Simulation summary

Crystal, Symmetry, observed, Functional, Bulk modulus B [GPa]
calcium hafnium oxide (CaHfO₃), P4mm, -, r2SCAN, 140
Bi4SnS7, P-3m1, -, r2SCAN+rVV10, 33.5
queitite (Pb₄Zn₂Si₃O₁₁(SO₄)), -, -, r2SCAN, 53.8
SrCa₂AlO, P4/mmm, -, r2SCAN, 49.7
Ca₁₀(PO₄)₆S, P3̄, -, r2SCAN, 88.4
Pb₃Zn₃WO₆(PO₄)₂, P321, -, r2SCAN, 84.8
YbRu₂Ge₂, I4/mmm, -, r2SCAN, 129
FeB4, Pnnm, "bulk modulus = 252 GPa (orthorhombic Pnnm, 300 K, single crystal X-ray diffraction in diamond anvil cell)", r2SCAN, 275
TiNb₂Zn, P4mm, -, r2SCAN, 131
disilver sulfide (Ag₂S), Cmcm, -, r2SCAN, 25.2
gallium monoselenide (GaSe), C2/m, GaSe (P-6m2): bulk modulus = 35.5 GPa (synchrotron X-ray diffraction in a diamond anvil cell), r2SCAN+rVV10, 12.2
ZrCo4Ga, F-43m, -, r2SCAN, 134